Simulation summary

Task: estimate the r2SCAN+D3(BJ) result for GaAlSb2 (R3m).
Answer: calculated VBM–CBM gap 0.70 eV

Q: What does PBEsol give for BaSr2Ti3O9 (Cmmm, #65)?
A: The calculated VBM–CBM gap is 1.74 eV.

Experiment gives unstrained La7Ni3 (P63mc) a = 10.14, c = 6.475 Å (diffraction).
Task: estimate the PBE result for La7Ni3 (P63mc) (+2% biaxial strain in the (10-10) plane).
Answer: unit-cell edge length c 6.622 Å, mass density 6.505 g cm⁻³, mean distance to the closest neighbouring atom 2.864 Å, minimum distance from La to its nearest neighbors 2.808 Å, longest La bond length in the first coordination shell 3.175 Å and perpendicular strain ε⊥ along the (10-10) normal -2.016 %

Q: What does PW91 give for ZnTlGe (P63mc)?
A: The mean atomic volume is 26.5 Å^3/atom.

Q: What does PBE+D3(BJ) give for MgZnS10 (C2/m, #12) (on the lattice of MgCdS10)?
A: The conduction-band effective mass is 0.66 m₀.

Q: What does rev-vdW-DF2 give for SrZrPd4Si4 (P4mm, #99)?
A: The electronic density of states near the Fermi level (within about 0.2 eV) is 0.529 states/eV per atom.

Q: What does MACE-MPA-0 (machine-learned potential) give for TaNbN2 (Pmmn, #59)?
A: The relative energy E_rel (reference: Pmma ordering) is -10.12 meV per atom.

Q: What does PBEsol give for GeSi5N8 (Pm, #6) (+1.5% biaxial strain in the (010) plane)?
A: The strain energy is 7.898 meV per atom and the mean in-plane stress (negative in compression) is 7.761 GPa.

Task: estimate the rev-vdW-DF2 result for PbMgS2 (P-6m2, #187) (on the lattice of PbCdS2).
Answer: calculated VBM–CBM gap 0.00 eV

Q: What does PBEsol give for In2AsP (P-4m2, #115) (+2.4% biaxial strain in the (001) plane)?
A: The lowest optical phonon frequency at Γ (imaginary shown as negative) is 58.19 1/cm.

Q: What does HSE06@PBE give for a two-dimensional crystal of PbBi2Se4 (+3% uniaxial strain in its plane, at right angles to a shortest lattice vector)?
A: The ionisation energy is 6.27 eV.

Task: estimate the TPSS result for Sc2InGaSe6 (P-6m2).
Answer: mean atomic volume 26.1 Å^3/atom

Measurements on unstrained Cu (Fm-3m) find a band gap of 0 eV (a metal, no gap).
Task: estimate the PBEsol result for Cu (Fm-3m) (+3% uniaxial strain along [111], other dimensions held).
Answer: calculated VBM–CBM gap 0.00 eV

Q: What does SCAN give for KCuAgI3 (Pmm2, #25)?
A: The hole effective mass (harmonic mean over directions) is 0.839 m₀.

Q: What does EAM (force field) give for Zr4Al3 (P6/mmm) (remark: doubtful: it relaxed to a cell whose proportions differ from the given one's by over 8%)?
A: The mean atomic volume is 20.5 Å^3/atom.

Q: What does PET-MAD-S 1.6 (machine-learned potential) give for Ga5AlSb6 (C222, #21) (remark: without LO-TO splitting)?
A: The highest Γ-point phonon frequency is 313 1/cm.

Q: What does PBE give for A15 Mo3Ge (Pm-3n, #223)?
A: The mean atomic volume is 15.2 Å^3/atom.

Q: What does PET-OMat-S (machine-learned potential) give for SiSe2 (P21/c, #14) (remark: doubtful: it includes the strain energy of another functional's geometry)?
A: The energy per atom referenced to the Ibam structure is -0.360 meV per atom.

Q: What does PET-OMat-S (machine-learned potential) give for Fe2PtNi (Pmmm, #47) (+1.5% biaxial strain in the (010) plane)?
A: The mean atomic volume is 12.8 Å^3/atom.

Q: What does PBEsol give for Ta2Se8I (I422, #97) (+0.8% biaxial strain in the (001) plane)?
A: The strain energy is 0.592 meV per atom and the mean in-plane stress (negative in compression) is 0.434 GPa.

Q: What does PBE give for a two-dimensional crystal of WMoS4 (-2% uniaxial strain in its plane, at right angles to a shortest lattice vector) (remark: doubtful)?
A: The hole effective mass (harmonic mean over directions) is 0.523 m₀.

Q: What does PBEsol give for SnSiO4 (P21, #4) (+1% biaxial strain in the (001) plane)?
A: The longest Si bond length in the first coordination shell is 1.642 Å and the perpendicular strain ε⊥ along the (001) normal is -0.529 %.

Q: What does PBEsol give for NbVO5 (Cm, #8) (remark: without LO-TO splitting)?
A: The highest Γ-point phonon frequency is 964 1/cm.

Task: estimate the PBE result for SnGe2SiO8 (Cmm2, #35) (remark: doubtful: it includes the strain energy of another functional's geometry).
Answer: relative energy E_rel (reference: Cmmm ordering) 8.391 meV per atom

Task: estimate the WC result for Pt (Fm-3m, #225) (-1% biaxial strain in the (001) plane).
Answer: electronic density of states near the Fermi level (within about 0.2 eV) 1.860 states/eV per atom and Fermi-surface average of vF 4.093 10⁵ m/s

Q: What does LDA give for In4SbP3 (P-43m, #215) (on the lattice of In4SbAs3)?
A: The bulk modulus K is 43 GPa.

Task: estimate the LDA result for CsTlF3 (Fm-3m) (-1% biaxial strain in the (001) plane).
Answer: mass density 6.556 g cm⁻³, mean distance to the closest neighbouring atom 2.407 Å, minimum distance from Cs to its nearest neighbors 3.269 Å, longest Cs bond length in the first coordination shell 3.293 Å and perpendicular strain ε⊥ along the (001) normal 0.520 %

Q: What does LDA give for WHf4C5 (R-3m, #166)?
A: The electronic density of states near the Fermi level (within about 0.2 eV) is 0.206 states/eV per atom.

Measurements on SiO2 (P3121) find a band gap of 9.0 eV (quartz, approximate).
Task: estimate the GW (G0W0 from PBE) result for α-quartz SiO2 (P3121).
Answer: calculated VBM–CBM gap 8.83 eV

Q: What does PET-OMat-S (machine-learned potential) give for InGaN2 (P3m1, #156)?
A: The mean atomic volume is 13.9 Å^3/atom.

Experimentally, Mg0.5Zn0.5O (alloy) has a band gap of 4.5 eV (film, metastable solid solution).
Task: estimate the PBE0@PBE result for MgZnO2 (R-3m, #166).
Answer: calculated VBM–CBM gap 5.19 eV

Task: estimate the r2SCAN result for CdCrS2 (R3m, #160).
Answer: total magnetic moment per atom 1.00 μB/atom